Q: What does DFT (PBEsol) give for Pb4GeSi7 in P3m1?
A: The volume is 25.4 Å³ per atom.

Q: What does LDA (VWN) give for the ytterbium copper germanide YbCuGe in P6₃/mmc?
A: The density of states within about 0.2 eV of the Fermi level is 1.540 states/eV per atom.

Q: What does PET-OMat-S (machine-learned potential) give for the cobalt chromium rhodium selenide CoCrRhSe₄ in Cm?
A: The bulk modulus is 77 GPa.

Task: estimate the GAM result for the yttrium manganese palladium germanide YMnPdGe₂ in I-4m2 (on the lattice of YMnNiGe2).
Answer: calculated band gap 0.00 eV

Task: estimate the PET-OMat-S (machine-learned potential) result for the Co-Pt-Ni-Al compound Co₂Pt₂NiAl in C2/m (+3% uniaxial strain along [001], other dimensions held).
Answer: energy relative to the unstrained cell 9.865 meV/atom and uniaxial stress, positive in tension 7.773 GPa

Task: estimate the r2SCAN0 result for BaSrSnO4 in Cmc21.
Answer: calculated smallest direct gap 5.704 eV

Task: estimate the PET-OMat-S (machine-learned potential) result for the Nb-Cr compound Nb₆Cr in C2/m.
Answer: lowest optical phonon at the zone centre (negative if imaginary) 83.81 cm⁻¹

In experiments on unstrained Fe2CoSi (inverse Heusler Xa (Hg2CuTi type), F-43m), the saturation moment per atom is 1.248 μB.
Q: What does DFT-LDA give for inverse Heusler Fe₂CoSi in F-43m (+2% biaxial strain in the (001) plane)?
A: The magnetic moment is 1.18 μB per atom.

Q: What does DFT (PBEsol) give for the Rh-Fe compound Rh₄Fe in R-3m (at 12 GPa)?
A: The change in volume is -4.042 %.

Q: What does HSE06 hybrid DFT give for TiNi5As in P4/mmm?
A: The calculated band gap is 0.00 eV.

Task: estimate the SevenNet-l3i5 (machine-learned potential) result for the Ti-In-Sn compound Ti₆InSn in Pm-3 (remark: without LO-TO splitting).
Answer: highest zone-center phonon 219 cm⁻¹

Task: estimate the r2SCAN meta-GGA result for Ti₃NbCN₃ in Amm2.
Answer: volume 10.0 Å³ per atom

As measured, unstrained Ni3Sn (P63/mmc) has a volume of 12.89 Å³/atom (diffraction).
Task: estimate the MACE-MPA-0 (machine-learned potential) result for the Ni-Sn compound Ni₃Sn in P6₃/mmc (-1% uniaxial strain along [0001]).
Answer: volume 12.9 Å³ per atom

Task: estimate the DFT (PBEsol) result for Ta6CuAu in P4/mmm.
Answer: calculated band gap 0.00 eV

Task: estimate the HSE06 hybrid DFT result for MnTaNb in P3m1 (on the lattice of TiTaNb).
Answer: density of states within about 0.2 eV of the Fermi level 0.617 states/eV per atom and mean Fermi velocity 5.616 10⁵ m/s

Q: What does r2SCAN meta-GGA give for Y2Pt3PdGa2 in P3m1?
A: The lattice constant a is 4.349 Å, the lattice constant c is 9.111 Å, the density is 11.23 g/cm³ and the mean distance to the nearest neighbour is 2.693 Å.

Q: What does HSE06 hybrid DFT give for lead monosulfide in Amm2 (+0.5% biaxial strain in the (001) plane)?
A: The longest distance from Pb to its first shell of neighbours is 3.234 Å and the strain normal to the (001) plane is -0.320 %.

Task: estimate the HSE06 hybrid DFT result for hcp aluminium.
Answer: density of states within about 0.2 eV of the Fermi level 0.356 states/eV per atom and mean Fermi velocity 16.96 10⁵ m/s

Task: estimate the r2SCAN meta-GGA result for the francium cesium sodium antimonide FrCsNaSb in P-3m1.
Answer: shear modulus (Hill average) 6.59 GPa, Young's modulus (Hill average) 16.48 GPa, elastic constant C11 23.12 GPa, elastic constant C12 8.39 GPa and elastic constant C13 7.60 GPa

Q: What does HSE12s give for the lithium magnesium tin sulfide Li₂MgSnS₄ in I-4 (on the lattice of Li2MgGeS4)?
A: The calculated band gap is 3.84 eV.

Q: What does DFT (PBEsol) give for BaMgAg₂P₂O₈ in P-3?
A: The electron effective mass is 0.42 electron masses.

Experiment gives SbSeI (Pnma) a highest zone-centre phonon of 206 cm⁻¹ (film, Raman scattering).
Q: What does MACE-MPA-0+D3(BJ) (machine-learned potential) give for SbSeI in P63mc (remark: without LO-TO splitting)?
A: The highest zone-center phonon is 210 cm⁻¹.

Q: What does r2SCAN meta-GGA give for ordered CoPdSb₀.₅As₀.₅ in P4mm?
A: The volume is 14.9 Å³ per atom.

Task: estimate the MACE-MPA-0 (machine-learned potential) result for PbBiSbB2O7 in R3.
Answer: formation energy -1.84 eV per atom